crystal, space group, theory, remark, result, observed
monoclinic Rb5TlSe4, #11, r2SCAN+rVV10, -, formation energy -1.1 eV per atom, -
triclinic Rb24Pb7SbF48, #1, r2SCAN, -, volume 20 Å³ per atom, -
orthorhombic In5As3S3, #25, r2SCAN+rVV10, -, shear modulus 15 GPa; Young's modulus 39 GPa, -
ScNi3Si2, C2/m, r2SCAN, -, formation energy -0.8 eV per atom, -
chalcopyrite ZnSiAs2, -, HSE06, -, calculated band gap 1.8 eV, band gap 1.7 eV
Na5TbMo4O16, I41/a, r2SCAN, may include the filling of a band, voltage for the loosest Na atom 4.96 V; binding energy of the loosest Na atom 4.96 eV, -
tetragonal CuNiMnO4(110) slab, #91, r2SCAN+U, -, ionization energy 5.5 eV, -
orthorhombic Hf3CBi, #63, r2SCAN, -, formation energy -0.6 eV per atom, -